{"formula": "Cu2ZnSnSe2Te2", "sg": "No. 5", "case": "+1.5% uniaxial strain along [001]", "xc": "DFT (PBEsol)", "cell volume per atom [Å³/atom]": 25}
{"formula": "CO2-I", "case": "at 4 GPa", "xc": "SevenNet-l3i5+D3(BJ) (machine-learned potential)", "cell volume per atom [Å³/atom]": 10, "experiment": "CO2 (Pa-3) at ambient pressure: volume 14.82 Å³/atom (150 K, diffraction)"}